{"compound": "chalcopyrite CuInS2", "space_group": "I-42d", "system": "(110) surface, 9.9 Å film", "method": "HSE06", "calculated E_g (direct) [eV]": 1.611, "expt.": "bulk CuInS2 (chalcopyrite, I-42d): band gap 1.55 eV"}
{"compound": "gamma-CuI", "space_group": "F-43m", "system": "(110) surface, 6.3 Å film", "method": "PBEsol", "calculated E_g (direct) [eV]": 1.395, "expt.": "bulk CuI (F-43m): band gap 3.12 eV"}
{"compound": "trigonal InGaSe2", "space_group": "P-3m1, no. 164", "method": "HSE06@PBE", "calculated E_g (direct) [eV]": 1.027}
{"compound": "ZrSiC2", "space_group": "R3m", "method": "HSE06@PBE", "calculated E_g (direct) [eV]": 1.851}
{"compound": "monoclinic Bi2Sb2Se3Te3", "space_group": "Cm, no. 8", "method": "HSE06@PBE", "calculated E_g (direct) [eV]": 0.186}
{"compound": "monoclinic W2S3Se", "space_group": "Cm, no. 8", "system": "isolated sheet, number of layers: 2", "method": "HSE06@PBE", "calculated E_g (direct) [eV]": 2.151}
{"compound": "monoclinic SnGeBi4Te8", "space_group": "C2/m, no. 12", "system": "isolated sheet, layer number N = 1", "method": "LDA", "calculated E_g (direct) [eV]": 0.983}
{"compound": "tetragonal NbNO(100)", "space_group": "I4_1md, no. 109", "system": "3.9 Å thick layer", "method": "SCAN", "calculated E_g (direct) [eV]": 2.303, "expt.": "NbNO (P21/c): band gap 2.3 eV (film, 40 nm, (100) face, absorption edge from transmittance and reflectance)"}
{"compound": "Ga2InAsSb2", "space_group": "P3m1", "system": "(11-20) surface, 8.6 Å film", "method": "revPBE+D3", "calculated E_g (direct) [eV]": 0.958}
{"compound": "gallium mononitride", "system": "(10-10) slab, thickness ~8 Å, In replacing the outermost Ga atoms", "method": "LDA", "calculated E_g (direct) [eV]": 0.308}
{"compound": "thortveitite-type indium pyrosilicate(110)", "system": "15.4 Å thick layer", "method": "LDA", "calculated E_g (direct) [eV]": 2.617}
{"compound": "AgBiS", "space_group": "Pnma", "system": "(010) surface, 4.4 Å film", "method": "PBE", "calculated E_g (direct) [eV]": 0.608}
{"compound": "orthorhombic GeSiO4(010)", "space_group": "Cmmm, no. 65", "system": "6.1 Å thick layer", "method": "HSE06@PBE", "calculated E_g (direct) [eV]": 4.237}
{"compound": "GeSi2N4", "space_group": "P21/m", "system": "(010) surface, 4.4 Å film", "method": "LDA", "calculated E_g (direct) [eV]": 0.729}
{"compound": "Ge2N2O", "system": "(110) slab, thickness ~9 Å, Sb replacing the outermost N atoms", "method": "PBE", "calculated E_g (direct) [eV]": 0.983}
{"compound": "corundum-type diindium trioxide(0001)", "space_group": "R-3c, no. 167", "system": "4.9 Å thick layer", "method": "PBE", "calculated E_g (direct) [eV]": 1.194, "expt.": "bulk In2O3 (Ia-3): optical gap 3.7 eV (roughly, the onset of strong absorption, above a weak onset, at an unstated temperature)"}
{"compound": "orthorhombic tin(II) oxide", "space_group": "Pmn2_1, no. 31", "system": "isolated sheet, number of layers: 2", "method": "LDA", "calculated E_g (direct) [eV]": 2.316, "expt.": "bulk SnO (P4/nmm): smallest direct gap 2.5 eV"}
{"compound": "moganite (silicon(IV) oxide)", "system": "(001) surface plane, 3.4 Å thick layer", "method": "HSE06@PBE", "calculated E_g (direct) [eV]": 6.735, "expt.": "bulk SiO2 (P42/mnm): optical gap 8.75 eV (single crystal, 290 K, optical absorption threshold)"}
{"compound": "rhombohedral CdZnS2", "space_group": "R3m, no. 160", "method": "HSE06@PBE", "calculated E_g (direct) [eV]": 2.213}
{"compound": "InGa3P4", "space_group": "Cm", "system": "(010) surface, 3.9 Å film", "method": "PBE0@PBE", "calculated E_g (direct) [eV]": 3.484}
{"compound": "rutile hafnium(IV) oxide(100)", "system": "12.0 Å thick layer", "method": "HSE06@PBE", "calculated E_g (direct) [eV]": 5.994, "expt.": "bulk HfO2 (phase not stated): smallest direct gap 5.9 eV"}
{"compound": "hexagonal MoSeTe", "space_group": "P6_3mc, no. 186", "method": "HSE06@PBE", "calculated E_g (direct) [eV]": 1.776}
{"compound": "CdZn2O3", "space_group": "Imm2", "method": "PBEsol", "remark": "doubtful: the gap is so narrow that the bands may be crossed or inverted", "calculated E_g (direct) [eV]": 0.072}
{"compound": "monoclinic BaPI(010)", "space_group": "Cc, no. 9", "system": "7.6 Å thick layer", "method": "PBE", "remark": "doubtful: the cells may differ in a second way, such as a distortion that only some of them made, so their differences needn't come from the stated change", "calculated E_g (direct) [eV]": 0.511}